When NaBF4 (Cmcm) is measured, the volume is 12.11 Å³/atom (diffraction). r2SCAN+rVV10 predicts that NaBF4 in I-4 has a cell volume per atom of 11.3 Å³/atom.

r2SCAN predicts that rhombohedral MgTi2O3 in R-3m, No. 166 (temperature: 300) has a r2SCAN gain in phonon thermal conductivity at 300 K with all elements monoisotopic of 21 %.

As measured, BiSeI (Pnma) has a volume of 32.34 Å³/atom (293 K, diffraction). r2SCAN+rVV10 predicts that orthorhombic bismuth selenoiodide in Pmmn, No. 59 has a cell volume per atom of 35.9 Å³/atom.

PBEsol predicts that LiCaGe2 in Pnma has an E_form of -0.55 eV per atom.

LDA against the same mixture predicts that orthorhombic Y6B7F6 in Amm2, No. 38 (compare: mixture) has an energy above the competing phase assemblage in the local-density approximation of 73 meV per atom.

r2SCAN gives monoclinic rubidium hexachloroantimonate(V) in C2/c, No. 15 a ρ of 3.00 g cm⁻³, a decomposition energy (negative if stable) of -83 meV per atom and a cohesive energy (E_coh) of 2.67 eV per atom.

optB86b-vdW gives trigonal AgMgInCl6 in P312, No. 149 an E_form of -1.40 eV per atom.

r2SCAN+rVV10 predicts that ZrNiGa in P-62m has a net spin moment of 0.00 μB/atom.

linear response in PBEsol gives hexagonal BaAlSi in P-6m2, No. 187 a λ_e-ph of 0.70.

Experimentally, LiCrS2 (phase not stated) has an ordered moment of 2.26 μB (for Cr, 4.2 K). r2SCAN gives rhombohedral LiCrS2 in R3m, No. 160 a maximum local magnetic moment of 2.74 Bohr magnetons, a saturation magnetic polarisation J_s of 0.00 T and a lowest energy among non-FM spin configurations, referenced to FM of -7 meV per magnetic atom.

r2SCAN predicts that Mg2TeO4F2 in C2/m has a cell volume per atom of 11.7 Å³/atom.

r2SCAN with independent particles and HSE06's gap gives cubic perovskite CsCdF3 in Pm-3m (gap: HSE06, wavelength: 589, thickness: 500) an independent-particle electronic dielectric constant of 2.46.

r2SCAN+rVV10 predicts that hexagonal TlScS2 in P6_3/mmc, No. 194 has a cell volume per atom of 23.1 Å³/atom.

r2SCAN, of the electrons alone, at long wavelengths predicts that CaRe2O8 in P4/nnc has an optical refractive index of 1.621 and a birefringence Δn of 0.026.

HSE06 predicts that Ac3Cu3Sb4 in I-43d has a computed band gap of 0.67 eV.

r2SCAN predicts that cubic LiScSe2 in Fd-3m, No. 227 has a high-frequency dielectric constant ε_∞ of 7.24.

linear response in PBEsol gives dyscrasite (Ag3Sb) in Pmm2, No. 25 a λ_e-ph of 0.61.

r2SCAN+rVV10 gives trigonal AgTe2 in P-3m1, No. 164 a ρ of 7.57 g cm⁻³, a decomposition energy (negative if stable) of 49 meV per atom, a cohesive energy (E_coh) of 2.72 eV per atom and a density of states at the Fermi energy of 0.51 per eV per atom.

Experiment gives Ag2Se (P212121) a density of 8.187 g/cm³ and a cohesive energy of 2.91 eV per atom (heats of formation). r2SCAN+rVV10 gives orthorhombic silver(I) selenide in Cmcm, No. 63 a ρ of 8.02 g cm⁻³ and a cohesive energy (E_coh) of 3.11 eV per atom.

Measurements on Sr(Dy0.5Nb0.5)O3 (alloy, P21/c) find a static permittivity of 33 (ceramic, at microwave frequency). r2SCAN predicts that double perovskite Sr2DyNbO6 has a low-frequency dielectric constant of 31.7.

r2SCAN gives orthorhombic calcium tantalum oxynitride in P2_12_12_1, No. 19 a high-frequency dielectric constant ε_∞ of 6.28.

HSE06+D3 gives HfI2Cl2 in P2/c a computed minimum vertical gap between the valence and conduction bands of 3.32 eV, a ρ of 5.06 g cm⁻³ and a decomposition energy (negative if stable) of 15 meV per atom.

r2SCAN gives cubic Ru3AlC in Pm-3m, No. 221 a net spin moment of 0.00 μB/atom.

r2SCAN gives hexagonal Pa14Ni8Cu42Al in P-6, No. 174 a ρ_0λ of 58.4 10⁻¹⁶ Ω m², a resistivity–mean free path product along the most favorable axis of 49.5 10⁻¹⁶ Ω m² and a ρλ along the worst axis of 64.2 10⁻¹⁶ Ω m².